{"compound": "copper silver chloride (Cu3AgCl4)", "space_group": "I-42m", "system": "+1.6% biaxial strain parallel to (001)", "method": "GFN1-xTB (tight binding)", "elastic strain energy [meV atom⁻¹]": 1.152, "average of the two in-plane principal stresses (tension taken as positive) [GPa]": 0.520}
{"compound": "AgClSeSr", "space_group": "P4/nmm", "method": "PET-OMAD-S (machine-learned potential)", "formation energy per atom [eV atom⁻¹]": -1.44}
{"compound": "tetragonal S2Si", "system": "under uniaxial strain of +1.5% in the [110] direction", "method": "PET-OMat-S (machine-learned potential)", "volume [Å^3/atom]": 23.5, "observed": "unstrained S2Si (I-42d): volume = 21.34 Å³/atom (diffraction)"}
{"compound": "lithium cobalt gallium sulfide (LiCo2GaS4)", "space_group": "I-42m", "method": "r²SCAN", "remark": "without LO-TO splitting", "highest-frequency Γ mode without LO–TO splitting [cm-1]": 406}
{"compound": "cesium calcium cadmium sulfide (Cs2CaCd2S4)", "space_group": "C2/m", "method": "r²SCAN", "min. optical phonon freq. at Γ (imag. as negative) [cm-1]": 40.84, "direction-averaged optical dielectric constant": 4.251, "static refractive index n(0) averaged over directions": 2.062}
{"compound": "CGeSi10", "space_group": "P3m1", "system": "-1% biaxial strain parallel to (0001)", "method": "r²SCAN", "min. optical phonon freq. at Γ (imag. as negative) [cm-1]": 69.75}
{"compound": "ZrRh2Li", "space_group": "P4/mmm", "system": "+2.4% shear strain between [110] and [001]", "method": "HSE06", "min. optical phonon freq. at Γ (imag. as negative) [cm-1]": 129.1}
{"compound": "hafnium lead carbide (Hf2PbC)", "space_group": "P63/mmc", "system": "+1.5% biaxial strain parallel to (0001)", "method": "r²SCAN+SOC", "volume [Å^3/atom]": 18.2}
{"compound": "Sc6AlSnC2", "space_group": "Fm-3m", "method": "HSE06", "remark": "doubtful: it includes the strain energy of another functional's geometry", "formation energy per atom [eV atom⁻¹]": -0.84}
{"compound": "CdSe2TeZn2", "space_group": "Cmc21", "method": "PBEsol+D3(BJ)", "calculated bandgap energy [eV]": 0.86}
{"compound": "BCl2F", "space_group": "Cmcm", "method": "optB88-vdW", "volume [Å^3/atom]": 20.1}
{"compound": "yttrium sulfide (Y3S2)", "space_group": "R-3m", "method": "r²SCAN", "remark": "without LO-TO splitting", "highest-frequency Γ mode without LO–TO splitting [cm-1]": 294}
{"compound": "Mn3Rh intermetallic", "space_group": "Pm-3m", "system": "+0.75% biaxial strain parallel to (001)", "method": "PBEsol+DMFT", "largest persistent d-electron local moment in the paramagnet [Bohr magnetons]": 1.532, "largest instantaneous d-electron local moment [Bohr magnetons]": 2.541, "quasiparticle mass enhancement factor m*/mb": 3.224}
{"compound": "VWAuPt intermetallic", "space_group": "Pmmm", "system": "at the lattice parameters of VWRhPt", "method": "r²SCAN", "min. optical phonon freq. at Γ (imag. as negative) [cm-1]": 90.56}
{"compound": "lead zinc sulfide (Pb4ZnS5)", "space_group": "I4", "method": "PBEsol", "volume [Å^3/atom]": 24.0}
{"compound": "lithium iridium oxide (Li3IrO4)", "space_group": "Cmmm", "method": "HISS", "remark": "not the ground state", "calculated bandgap energy [eV]": 2.62}
{"compound": "Y2ZnNi3 intermetallic", "space_group": "R-3m", "method": "PBEsol", "min. optical phonon freq. at Γ (imag. as negative) [cm-1]": 67.96}
{"compound": "Ir3Zn intermetallic", "space_group": "P-6m2", "method": "optB86b-vdW", "electronic density of states near the Fermi level (within about 0.2 eV) [states/eV per atom]": 0.943, "⟨vF⟩ [10⁵ m/s]": 4.052}
{"compound": "TaRuBi intermetallic", "space_group": "F-43m", "system": "at the lattice parameters of TaRuSb", "method": "HSE06", "calculated bandgap energy [eV]": 1.40}
{"compound": "indium sulfide (In2S3)", "space_group": "C2/m", "method": "r²SCAN", "formation energy per atom [eV atom⁻¹]": -0.74, "observed": "In2S3 (I41/amd): formation enthalpy = -355.8 kJ/mol (298 K)"}
{"compound": "TiPt6Pd intermetallic", "space_group": "P4/mmm", "system": "+2% biaxial strain parallel to (001)", "method": "PBEsol", "volume [Å^3/atom]": 15.0}
{"compound": "ordered Hf0.5Ti0.5Te2", "space_group": "P2/m", "method": "rVV10", "min. optical phonon freq. at Γ (imag. as negative) [cm-1]": 59.20}
{"compound": "A15 V3Ir", "space_group": "Pm-3n", "system": "+1.2% biaxial strain in the (111) plane", "method": "HSE06", "volume [Å^3/atom]": 13.4, "observed": "unstrained V3Ir (Pm-3n): volume = 13.70 Å³/atom (diffraction)"}
{"compound": "Al3GaP3Sb", "space_group": "Amm2", "method": "PET-OMat-S (machine-learned potential)", "remark": "without LO-TO splitting", "highest-frequency Γ mode without LO–TO splitting [cm-1]": 402}
{"compound": "potassium hafnium niobium oxide (K2HfNbO6)", "space_group": "Fm-3m", "method": "MACE-MPA-0 (machine-learned potential)", "polycrystalline longitudinal sound velocity [km s⁻¹]": 6.886, "polycrystalline transverse sound velocity [km s⁻¹]": 3.904, "ΘD (elastic) [K]": 537.0}
{"compound": "YCu3AgZn2 intermetallic", "space_group": "Fmm2", "method": "PBEsol", "polycrystalline longitudinal sound velocity [km s⁻¹]": 4.470, "polycrystalline transverse sound velocity [km s⁻¹]": 2.150, "ΘD (elastic) [K]": 291.6}
{"compound": "S", "space_group": "Cmme", "system": "at 1.5 GPa", "method": "rVV10", "volume [Å^3/atom]": 22.7, "observed": "S (Fddd) at ambient pressure: volume = 25.78 Å³/atom (diffraction)"}
{"compound": "LiMn3S4F2", "space_group": "P-3m1", "system": "-2% uniaxial strain along [11-20]", "method": "PBEsol+DMFT", "largest persistent d-electron local moment in the paramagnet [Bohr magnetons]": 4.630, "largest instantaneous d-electron local moment [Bohr magnetons]": 4.669}
{"compound": "rocksalt MgO", "system": "under uniaxial strain of +1.6% in the [110] direction", "method": "mTASK", "calculated smallest valence-to-conduction band gap at the same k-point [eV]": 7.420, "observed": "unstrained MgO (magnesia, Fm-3m): band gap = 7.8 eV"}
{"compound": "GaAl3N3As", "space_group": "Pm", "system": "+0.8% uniaxial strain along [100]", "method": "r²SCAN", "electronic density of states near the Fermi level (within about 0.2 eV) [states/eV per atom]": 0.047, "elastic strain energy [meV atom⁻¹]": 0.666, "uniaxial normal stress (compression negative) [GPa]": 2.019}
{"compound": "Ti4CuAg", "space_group": "P4/mmm", "method": "PBEsol+DMFT", "largest persistent d-electron local moment in the paramagnet [Bohr magnetons]": 0.112, "largest instantaneous d-electron local moment [Bohr magnetons]": 1.683, "quasiparticle mass enhancement factor m*/mb": 1.154}
{"compound": "LaCeIr2Ga6 intermetallic", "space_group": "Amm2", "method": "HISS", "remark": "doubtful: it includes the strain energy of another functional's geometry", "formation energy referenced to the I4mm phases of LaIrGa3 and CeIrGa3 [meV atom⁻¹]": 1.522}